Simulation summary

According to DFT-PBEsol, Rh3Ta [P63/mmc, hexagonal] (in the TaCo3 lattice) has a bulk modulus B0 of 705 GPa.

At the DFT-HSE06 level, SrCu2O4 [I41/a] shows a computed lowest direct bandgap of 2.252 eV and a median photon energy of the optical transitions of 4.348 eV.

At the r2SCAN+D3(BJ) level, C8H4N2 [P21/c, monoclinic] (at a pressure of 0.5 GPa) shows a mean atomic volume of 10.5 Å³/atom. As measured, C8H4N2 (P21/c) at ambient pressure has a volume of 11.77 Å³/atom (293 K, diffraction).

According to SCAN, S2Se2WZr [P3m1, trigonal] has a computed band gap of 0.00 eV.

At the DFT-r2SCAN level, NO3Sr2Ta [Immm, orthorhombic] (ε_biax = -1.5% in the (001) plane) shows a strain energy per atom of 7.605 meV atom⁻¹ and a mean biaxial stress (tension positive) of -5.454 GPa.

At the PET-OMat-S (machine-learned potential) level, Ag3Nb5 [C2/m, monoclinic] shows an E_f of 0.30 eV per atom.

At the SG4 level, Ag2Au2Ga [P4/mbm, tetragonal] shows a near-Fermi-level density of states (DOS, window half-width ≈ 0.2 eV) of 0.320 states/eV per atom and a relative total energy (C2/c phase taken as zero) of 96.47 meV atom⁻¹.

At the DFT-PBEsol level, Hf2RhV3 [R-3m, rhombohedral] (ε_biax = +0.5% in the (0001) plane) shows a mean atomic volume of 15.8 Å³/atom.

According to vdW-DF-cx, Al3Ti2W [Cmmm, orthorhombic] has a near-Fermi-level density of states (DOS, window half-width ≈ 0.2 eV) of 0.679 states/eV per atom.

According to r2SCAN+D3(BJ)-ATM, 27H-silicon carbide has a mean atomic volume of 10.3 Å³/atom. In experiments on SiC (R3m), the volume is 10.35 Å³/atom (diffraction).

At the DFT-PBEsol level, CoLaNSn [P4/nmm, tetragonal] shows a computed band gap of 0.00 eV.

According to MACE-MPA-0 (machine-learned potential), BaBi2HfO6 [R3, rhombohedral] has a mean atomic volume of 16.8 Å³/atom.